DFT results

MgGa2O4 in R3m | PBEsol+D3 | theoretical E_g (direct): 2.231 eV
ScAlO3 in R32 | HSE06 hybrid DFT | theoretical E_g (direct): 6.391 eV
Mg2Cd3STe4 in Cm, -2.4% strain applied along the [010] axis | HSE06@PBE | theoretical E_g (direct): 1.714 eV
Bi2Se2Te, sheet, +0.8% biaxial strain in its plane | DFT-LDA | theoretical E_g (direct): 1.234 eV
PbCdSSe in P3m1 | r2SCAN meta-GGA | theoretical E_g (direct): 1.224 eV
ScInN2 in R-3m, ε_biax = +1.5% in the (0001) plane | WC | theoretical E_g (direct): 2.317 eV
zinc blende ZnSe in F-43m | GW (G0W0@PBE) | theoretical E_g (direct): 2.109 eV [experimental value: band gap = 2.58 eV (298 K)]
HfZrO4 in P-4m2, ε_biax = -0.8% in the (001) plane | HSE06@PBE | theoretical E_g (direct): 6.466 eV
trirutile MgTa2O6, +1.2% strain applied along the [001] axis | HSE06@PBE | theoretical E_g (direct): 4.818 eV [experimental value: unstrained MgTa2O6 (P42/mnm): band gap = 4.28 eV (absorption edge in optical transmission)]
Ga4PAs3 in I-42m | GW (G0W0@PBE) | theoretical E_g (direct): 1.263 eV [experimental value: Ga4PAs3 (alloy, F-43m): band gap = 1.72 eV (film, photoluminescence)]
AgAuF4 in I4/mcm, +2% biaxial strain in the (001) plane, other dimensions held | PBE0@PBE | theoretical E_g (direct): 4.034 eV
AgGaSeS in I2_12_12_1, ε_biax = -2% in the (001) plane | DFT (PBEsol) | theoretical E_g (direct): 0.575 eV [experimental value: AgGaSeS (alloy, I-42d): band gap = 2.33 eV (nanostructure, UV-vis absorption edge extrapolation)]
MgPbGe2N4 in Cm, under 10 GPa | DFT (PBE) | theoretical E_g (direct): 1.327 eV
HfZrSe4 in I-4m2 | HSE06@PBE | theoretical E_g (direct): 1.231 eV
Ge3SiO8 in Cmmm, ε_biax = +1.5% in the (001) plane | PBEsol+D3(BJ) | theoretical E_g (direct): 1.961 eV
stishovite (SiO2) in P42/mnm | GW (G0W0@PBE) | theoretical E_g (direct): 8.218 eV [experimental value: optical gap = 8.75 eV (single crystal, 290 K, optical absorption threshold)]
Si7Ge in P-43m | GW (G0W0@PBE) | theoretical E_g (direct): 0.852 eV
MgZnGe2O6 in R3, (0001) plane strained biaxially by +4.5%, remaining dimensions unchanged | DFT (PBEsol) | theoretical E_g (direct): 2.189 eV
Cd2AsPTe6 in Cm | PBE+D3(BJ) (remark: doubtful: the gap is so narrow that the bands may be crossed or inverted) | theoretical E_g (direct): 0.239 eV
CsCl-type TlCl | HSE06@PBE | theoretical E_g (direct): 2.576 eV [experimental value: smallest direct gap = 3.41 eV (CsCl structure, 4.2 K, X6+ to X6-)]
willemite-II Si3N4 in I-43d, at 10 GPa | HSE06@PBE | theoretical E_g (direct): 5.816 eV [experimental value: Si3N4 (Fd-3m) at ambient pressure: band gap = 4.85 eV (powder, soft X-ray emission and absorption)]
WO2Cl2 in Pmc2_1, -2% strain applied along the [100] axis | DFT-LDA | theoretical E_g (direct): 1.685 eV [experimental value: unstrained WO2Cl2 (Cc): band gap = 2.8 eV (UV-vis diffuse reflectance)]
AgNbO3 in C2/m | r2SCAN meta-GGA | theoretical E_g (direct): 1.823 eV [experimental value: AgNbO3 (Pbcm): band gap = 2.8 eV (polycrystal, UV-vis absorption)]
Tl2BiSbTe4 in C2/m, +1.5% uniaxial strain along [100] | DFT (PBE) | theoretical E_g (direct): 0.314 eV
WS2, nanosheet | MS2 | theoretical E_g (direct): 1.949 eV
Ge3Si3N8 in Imm2, shear strain of +2.25% between the [001] and [010] directions | HSE06@PBE | theoretical E_g (direct): 3.213 eV
GaAl2N3 in Immm, +1.6% strain applied along the [100] axis | GW (G0W0@PBE) | theoretical E_g (direct): 4.121 eV [experimental value: GaAl2N3 (alloy, P63mc): band gap = 4.87 eV (film, optical transmittance and reflectance)]
MgZn4S4Se in R3m, +1.2% biaxial strain in the (0001) plane | DFT (PBEsol) | theoretical E_g (direct): 1.605 eV
BiAsSe2Te in R3m | LAK | theoretical E_g (direct): 0.333 eV
La2BiAlO6 in C2/m | DFT (PBEsol) | theoretical E_g (direct): 3.004 eV
Hf2ZrSi3N8 in P1 | DFT (PBEsol) | theoretical E_g (direct): 2.607 eV
W2S3Se in P3m1 | DFT (PBE) | theoretical E_g (direct): 1.372 eV